Simulation summary

Q: What does MACE-MPA-0 (machine-learned potential) give for NaCl-type LaN?
A: The shear modulus (VRH average) is 61.67 GPa, the E_Hill is 158.7 GPa, the elastic constant C11 is 194.1 GPa, the elastic constant C12 is 88.96 GPa, the elastic constant C44 is 68.64 GPa and the Voigt-Reuss-Hill Poisson ratio ν_VRH is 0.287.

Task: estimate the PBE+U result for Li5O8Si2V (C2).
Answer: magnetic moment 0.1 μB per atom

Q: What does PET-MAD-S 1.6 (machine-learned potential) give for Ca2FeMoO6 double perovskite (-1.5% equibiaxial strain in (010))?
A: The V/N is 11 Å³ per atom.
Measurements on unstrained Ca2FeMoO6 (P21/c) find a volume of 11.52 Å³/atom (diffraction).

Task: estimate the rev-vdW-DF2 result for strontium tin sulfide (SrSnS3) (R3m).
Answer: V/N 24 Å³ per atom

Q: What does PBEsol give for NiW2 intermetallic (Fm-3m)?
A: The heat of formation is 0.8 eV/atom.

Task: estimate the WC result for indium selenide (InSe) (Pnnm) (remark: without LO-TO splitting).
Answer: ω_max(Γ) 224 cm^-1
In experiments on InSe (γ (3R), R3m), the highest zone-centre phonon is 225 cm⁻¹ (single crystal, A1 nonpolar mode, Raman scattering).

Q: What does revPBE give for FeCoNi2 intermetallic (Pmmm) (-2% equibiaxial strain in (001))?
A: The magnetic moment is 1.4 μB per atom.

Task: estimate the MACE-MPA-0+D3(BJ) (machine-learned potential) result for BrClN2Ti2 (Pmm2).
Answer: shear modulus (VRH average) 31.90 GPa, E_Hill 77.69 GPa and Voigt-Reuss-Hill Poisson ratio ν_VRH 0.218

Q: What does r²SCAN give for a sheet of Zr3SnS8?
A: The E_vac − E_CBM is 6.4 eV.

Q: What does PBE give for zirconium tantalum tungsten carbide (ZrTa2WC4) (Cmmm) (+1% equibiaxial strain in (010))?
A: The V/N is 12 Å³ per atom.

Q: What does r²SCAN+D3(BJ) give for a sheet of Ga2SeS?
A: The heat of formation is -0.7 eV/atom.

Task: estimate the vdW-DF result for W3Ta3PtAg intermetallic (Pmmm) (-2.25% biaxial strain in (001), no Poisson relaxation).
Answer: electronic density of states near the Fermi level (within about 0.2 eV) 0.809 states/eV per atom

Q: What does revPBE give for hafnium zirconium molybdenum nitride (HfZrMo4N6) (C2/m)?
A: The electronic density of states near the Fermi level (within about 0.4 eV) is 0.497 states/eV per atom.

Q: What does SevenNet-0 (machine-learned potential) give for N8Si3Sn3 (C2) (remark: without LO-TO splitting)?
A: The ω_max(Γ) is 873 cm^-1.

Task: estimate the PET-MAD-S 1.6 (machine-learned potential) result for fluorite-type Al2Cu (Fm-3m).
Answer: V/N 16 Å³ per atom
In experiments on Al2Cu (I4/mcm), the volume is 14.96 Å³/atom (diffraction).

Task: estimate the PBE result for cubic perovskite CoO3Sr (ferromagnetic configuration).
Answer: V/N 11 Å³ per atom
In experiments on CoO3Sr (Pm-3m), the volume is 11.23 Å³/atom (diffraction).